First-principles data

When GaB₃N₃P (space group Imm2, no. 44) is calculated with r2SCAN-L (remark: doubtful: it includes the strain energy of another functional's geometry), the energy of formation is -0.34 eV/atom.
We ran DFT (LDA) on Si (space group C2/m) (+1.2% biaxial strain in the (010) plane) and found that its lowest optical phonon at the zone centre (negative if imaginary) is 83.92 cm⁻¹.
When Co₃GeTe₄ (space group I4̄2m, no. 121) is calculated with DFT (PBEsol), the density of states within about 0.2 eV of the Fermi level is 0.973 states/eV per atom, the spin polarisation near the Fermi level is -6.00 % and the largest spin moment on one atom is 0.960 μB.
When FeAuAs4 (space group P2/m) is calculated with BEEF-vdW, the volume is 18.7 Å³/atom.
When monoclinic Ga₂S₃ (+2.4% (001) biaxial strain) is calculated with PET-OMat-S (machine-learned potential), the volume is 23.8 Å³/atom. In experiments on unstrained Ga2S3 (Cc), the volume is 21.34 Å³/atom (294 K, diffraction).
We ran DFT (LDA) on Hf4TiPt3 (space group Cmmm) and found that its density of states within about 0.2 eV of the Fermi level is 1.248 states/eV per atom.
We ran DFT (PBEsol) on Nb2Co2GaP (space group I-42d) and found that its energy of formation is -0.63 eV/atom.
We ran DFT (LDA) on CoMnB₂ (space group Pmc2₁, no. 26) (at 2 GPa) (remark: doubtful) and found that its volume is 7.5 Å³/atom.
We ran TASK on NbSc₂LiO₆ (space group R3, no. 146) (remark: doubtful) and found that its mean electron mass is 2.63 m_e.
When NiRu₂PtGe₄ (space group Pm, no. 6) is calculated with PET-OMat-S (machine-learned potential), the energy of formation is -0.29 eV/atom.
We ran DFT (r2SCAN) on Zn₂Au₂LaIn (space group C2/m, no. 12) and found that its elastic Debye temperature is 207.4 K.
When VZnInF₆ (space group P312, no. 149) (FM state) is calculated with DFT (LDA), the net moment is 0.22 μB/atom.